First-principles data

| Formula | Space group | Functional | Remark | Result | measured |
|---|---|---|---|---|---|
| B2NiO6Ru | R-3 | r2SCAN+U | - | maximum magnetic moment on an individual atom 1.70 μB; net magnetization 0.00 T; energy by which FM order is favored over the best competing order -28 meV per magnetic atom | - |
| Ba2C12HF | P3m1 | r2SCAN meta-GGA | the magnetic order is undecided | maximum magnetic moment on an individual atom 0.06 μB; net magnetization 0.04 T; magnitude of the spin polarization at the Fermi level 24 % | - |
| KNaMo2O4 | C2/m | r2SCAN+U | - | maximum magnetic moment on an individual atom 1.74 μB; net magnetization 0.00 T; energy by which FM order is favored over the best competing order -80 meV per magnetic atom | - |
| α-MnTe | P63/mmc | r2SCAN+rVV10 | - | maximum magnetic moment on an individual atom 4.35 μB; net magnetization 0.00 T; energy by which FM order is favored over the best competing order -163 meV per magnetic atom | ordered moment = 4.8 μB (hexagonal NiAs type, for Mn, neutron diffraction) |
| BaO6Re2 | Pbam | r2SCAN meta-GGA | - | maximum magnetic moment on an individual atom 0.57 μB; net magnetization 0.00 T; magnitude of the spin polarization at the Fermi level 0.00 %; energy by which FM order is favored over the best competing order -20 meV per magnetic atom | - |
| F4Na2Ni | Pbam | r2SCAN meta-GGA | the magnetic order is undecided | maximum magnetic moment on an individual atom 1.71 μB; net magnetization 0.00 T; energy by which FM order is favored over the best competing order 0.0 meV per magnetic atom | - |
| GeNbTe3 | P3m1 | r2SCAN+D4 | the magnetic order is undecided | maximum magnetic moment on an individual atom 0.50 μB; net magnetization 0.00 T; magnitude of the spin polarization at the Fermi level 0.00 %; energy by which FM order is favored over the best competing order -1 meV per magnetic atom | - |
| F9Ge4O3 | R3 | r2SCAN+rVV10 | - | maximum magnetic moment on an individual atom 0.20 μB; net magnetization 0.00 T; energy by which FM order is favored over the best competing order -7.9 meV per magnetic atom | - |
| Na2NiO4Sn | C2/m | r2SCAN+U | the magnetic order is undecided | maximum magnetic moment on an individual atom 1.70 μB; net magnetization 0.17 T; energy by which FM order is favored over the best competing order -2 meV per magnetic atom | - |
| BC3CaSc2 | Cmcm | r2SCAN meta-GGA | - | maximum magnetic moment on an individual atom 0.49 μB; net magnetization 0.00 T; energy by which FM order is favored over the best competing order -14 meV per magnetic atom | - |
| B6Fe4O13 | I-42m | HSE06 hybrid DFT | - | maximum magnetic moment on an individual atom 3.34 μB; net magnetization 0.00 T; energy by which FM order is favored over the best competing order -32 meV per magnetic atom | - |
| cobalt pentlandite (Co9S8) | - | r2SCAN meta-GGA | the magnetic order is undecided | maximum magnetic moment on an individual atom 0.29 μB; net magnetization 0.00 T; magnitude of the spin polarization at the Fermi level 0.00 %; energy by which FM order is favored over the best competing order -0.4 meV per magnetic atom | - |
| CrO2 | Pbcn | r2SCAN+U | - | maximum magnetic moment on an individual atom 1.97 μB; net magnetization 0.83 T; magnitude of the spin polarization at the Fermi level 100 %; energy by which FM order is favored over the best competing order 73 meV per magnetic atom | CrO2 (P42/mnm): saturation magnetisation = 0.647 T (298 K) |
| F6MnNi2 | P42/mnm | r2SCAN+U | - | maximum magnetic moment on an individual atom 4.24 μB; net magnetization 0.00 T; energy by which FM order is favored over the best competing order -26.1 meV per magnetic atom | - |
| monoclinic VTe2 | C2/m | r2SCAN+D4 | the magnetic order is undecided | maximum magnetic moment on an individual atom 1.80 μB; net magnetization 0.22 T; magnitude of the spin polarization at the Fermi level 49 %; energy by which FM order is favored over the best competing order 3 meV per magnetic atom | - |
| Ni3O9Sr4 | P321 | r2SCAN+U | the magnetic order is undecided | maximum magnetic moment on an individual atom 1.69 μB; net magnetization 0.04 T; energy by which FM order is favored over the best competing order 0.0 meV per magnetic atom | - |